Computed values

When FeBi2LiS5 in P2/m is calculated with r²SCAN, the largest atomic moment is 3.41 μB, the magnetisation is 0.00 T and the lead of parallel spins over the best other order is -495 meV per magnetic atom. We ran r2SCAN+U on RuNi3Li2O8 in C2/m and found that its largest atomic moment is 1.51 μB and its magnetisation is 0.34 T. We ran r2SCAN+U on Li4Mn5O11 in P-1 and found that its largest atomic moment is 3.28 μB, its magnetisation is 0.06 T and its lead of parallel spins over the best other order is -14 meV per magnetic atom. We ran r2SCAN+U on Mo5Li4O10 in C2/m and found that its largest atomic moment is 1.69 μB, its magnetisation is 0.11 T and its lead of parallel spins over the best other order is -154 meV per magnetic atom. When NaMnAsPO7 in P1 is calculated with r²SCAN, the largest atomic moment is 3.28 μB, the magnetisation is 0.00 T and the lead of parallel spins over the best other order is -4 meV per magnetic atom. We ran r2SCAN+U on CrMn2O6 in P1 and found that its largest atomic moment is 2.65 μB, its magnetisation is 0.66 T and its lead of parallel spins over the best other order is -5 meV per magnetic atom. We ran r²SCAN on TiKO2 in R-3m (remark: the magnetic order is undecided) and found that its largest atomic moment is 0.67 μB, its magnetisation is 0.00 T, its size of the spin polarisation at Fermi level is 0.0 % and its lead of parallel spins over the best other order is -4 meV per magnetic atom. We ran r2SCAN+U+rVV10 on NiHPO4·3H2O in P1 (remark: the magnetic order is undecided) and found that its largest atomic moment is 1.74 μB, its magnetisation is 0.18 T and its lead of parallel spins over the best other order is 0.0 meV per magnetic atom. When Fe2In2Cr7S16 in R3m is calculated with r²SCAN, the largest atomic moment is 3.46 μB, the magnetisation is 0.45 T and the lead of parallel spins over the best other order is -49 meV per magnetic atom. We ran r2SCAN+U on FePb3As8O24 in P2/m (remark: the magnetic order is undecided) and found that its largest atomic moment is 3.64 μB, its magnetisation is 0.11 T and its lead of parallel spins over the best other order is 0.0 meV per magnetic atom. When Ta2Ru in I4/mmm is calculated with r²SCAN, the largest atomic moment is 0.23 μB, the magnetisation is 0.05 T, the size of the spin polarisation at Fermi level is 42 % and the lead of parallel spins over the best other order is 6 meV per magnetic atom. When Mn3AgO6 in P2/m is calculated with r2SCAN+U, the largest atomic moment is 3.29 μB, the magnetisation is 0.84 T and the lead of parallel spins over the best other order is 2 meV per magnetic atom. When GdNa3F6 in R-3 is calculated with r2SCAN+rVV10 (remark: the magnetic order is undecided), the largest atomic moment is 6.83 μB, the magnetisation is 0.54 T and the lead of parallel spins over the best other order is 0.0 meV per magnetic atom. When Rb3Fe2O7P in Cm is calculated with GGA-PBE, the largest atomic moment is 3.24 μB, the magnetisation is 0.00 T and the lead of parallel spins over the best other order is -614 meV per magnetic atom. When ThCoI5Br in C2/m is calculated with r2SCAN+U, the largest atomic moment is 2.60 μB, the magnetisation is 0.00 T and the lead of parallel spins over the best other order is -2 meV per magnetic atom. We ran r2SCAN+U+rVV10 on MoWCl6 in R3 and found that its largest atomic moment is 2.12 μB, its magnetisation is 0.00 T and its lead of parallel spins over the best other order is -27 meV per magnetic atom. Experimentally, BaNi2V2O8 (R-3) has an ordered moment of 1.55 μB (for Ni, 8 K, neutron powder diffraction). When barium nickel vanadate in R-3 is calculated with r2SCAN+rVV10, the largest atomic moment is 1.59 μB, the magnetisation is 0.00 T and the lead of parallel spins over the best other order is -46 meV per magnetic atom. When CoFeZr in Imma is calculated with GGA-PBE, the largest atomic moment is 1.85 μB, the magnetisation is 0.58 T, the size of the spin polarisation at Fermi level is 42 % and the lead of parallel spins over the best other order is 3 meV per magnetic atom. When Cr2MnNiO6 in R3 is calculated with r2SCAN+U, the largest atomic moment is 2.81 μB, the magnetisation is 0.85 T and the lead of parallel spins over the best other order is -39 meV per magnetic atom. We ran r²SCAN on FeCsGeO4 in P63 and found that its largest atomic moment is 3.70 μB, its magnetisation is 0.00 T and its lead of parallel spins over the best other order is -21 meV per magnetic atom. We ran r²SCAN on GdSi2 in I41/amd and found that its largest atomic moment is 7.08 μB, its magnetisation is 0.00 T, its size of the spin polarisation at Fermi level is 0.0 % and its lead of parallel spins over the best other order is -31 meV per magnetic atom. We ran r2SCAN+rVV10 on Sr2EuBiO6 in R-3 (remark: the magnetic order is undecided) and found that its largest atomic moment is 5.91 μB, its magnetisation is 0.46 T and its lead of parallel spins over the best other order is 1 meV per magnetic atom. We ran r²SCAN on NbLiNa2F6 in P21/c and found that its largest atomic moment is 0.99 μB, its magnetisation is 0.19 T and its lead of parallel spins over the best other order is 0.0 meV per magnetic atom. We ran r2SCAN+U on Cr2VO6 in Cm and found that its largest atomic moment is 2.14 μB, its magnetisation is 0.67 T and its size of the spin polarisation at Fermi level is 100 %. When VPbBaI6 in R3 is calculated with GGA-PBE, the largest atomic moment is 2.62 μB, the magnetisation is 0.08 T and the lead of parallel spins over the best other order is 0.0 meV per magnetic atom. In the lab, Fe2SrOSe2 (Pmmn) shows an ordered moment of 3.5 μB (for Fe, 10 K, neutron powder diffraction). We ran r²SCAN on Fe2SrOSe2 in Pmmn and found that its largest atomic moment is 3.11 μB, its magnetisation is 0.00 T and its lead of parallel spins over the best other order is -69 meV per magnetic atom. We ran r2SCAN+U on MnO(OH)2 in C2/m and found that its largest atomic moment is 2.49 μB, its magnetisation is 0.00 T and its lead of parallel spins over the best other order is -8.3 meV per magnetic atom. When iron tetrapolyvanadate in P-1 is calculated with GGA-PBEsol, the largest atomic moment is 3.46 μB, the magnetisation is 0.00 T and the lead of parallel spins over the best other order is -49 meV per magnetic atom. We ran GGA-PBE on VSO5H in C2/c and found that its largest atomic moment is 1.53 μB, its magnetisation is 0.26 T, its size of the spin polarisation at Fermi level is 100 % and its lead of parallel spins over the best other order is 14 meV per magnetic atom. We ran HSE06 on WAlGdO6 in P-31c and found that its largest atomic moment is 6.89 μB, its magnetisation is 0.75 T and its lead of parallel spins over the best other order is 0.0 meV per magnetic atom. We ran r²SCAN on NiBaO2 in Fdd2 and found that its largest atomic moment is 1.49 μB, its magnetisation is 0.00 T and its lead of parallel spins over the best other order is -17 meV per magnetic atom. When RuMnSr2O6 in P4/mcc is calculated with r2SCAN+U, the largest atomic moment is 3.37 μB, the magnetisation is 0.00 T, the size of the spin polarisation at Fermi level is 0.0 % and the lead of parallel spins over the best other order is -80 meV per magnetic atom.